Simulation summary

1. ZrCaP2O8 (C2/m, no. 12): LDA (remark: doubtful: it includes the strain energy of another functional's geometry) E_f -3.10 eV atom⁻¹
2. PdAs2 (C2/c): HSE06 calculated band gap 0.79 eV
3. SrAg2Ga (R-3m), +1.6% uniaxial strain along [1-100], other dimensions held: r²SCAN+D3(BJ)-ATM DOS within ~0.2 eV of EF 0.470 states/eV per atom, mean magnitude of the group velocity on the Fermi surface 7.015 10⁵ m/s, tension-positive uniaxial stress 1.601 GPa
4. YMoN3 (Ama2), +1.5% biaxial strain in the (010) plane: PBEsol min. optical phonon freq. at Γ (imag. as negative) 57.18 cm⁻¹
5. HgSc4As4Se (R3m): r2SCAN min. optical phonon freq. at Γ (imag. as negative) 12.81 cm⁻¹
6. Zr2HfGeC4 (P3m1, no. 156): PBEsol harmonic average of the effective mass of holes over crystal directions 1.138 m₀, Voigt–Reuss–Hill shear modulus 48.36 GPa, polycrystalline Young's modulus (Hill) 131.2 GPa, c11 226.9 GPa, c12 107.2 GPa
7. Al3NP2 (P3m1, no. 156), -1% biaxial strain in the (0001) plane: HSE06 calculated band gap 0.85 eV
8. layered hexagonal MoMgN2: HSE06 calculated lowest direct bandgap 2.366 eV
9. AlAgSe2 (R-3m, no. 166): HSE06 calculated lowest direct bandgap 2.222 eV [expt.: AlAgSe2 (I-42d): band gap 2.5 eV]
10. SnNa2GeBr6 (R3, no. 146): LDA harmonic average of the effective mass of holes over crystal directions 0.342 m₀
11. Zn3HgMg2S6 (P3m1, no. 156): r2SCAN harmonic average of the effective mass of holes over crystal directions 0.589 m₀
12. Pd4W (I4/m, no. 87): r²SCAN+rVV10 DOS within ~0.2 eV of EF 0.701 states/eV per atom
13. TaSc3N4 (Cmmm, no. 65): PBEsol E_f -1.95 eV atom⁻¹
14. In4AsPSb2 (I-4, no. 82), +1% uniaxial strain along [001]: LDA calculated band gap 0.00 eV
15. HgCd4Te5 (R3m, no. 160): HSE06 electron band mass 0.07 m₀
16. PdTlKClBr3 (Pm, no. 6): PBEsol (remark: doubtful) harmonic average of the effective mass of holes over crystal directions 1.318 m₀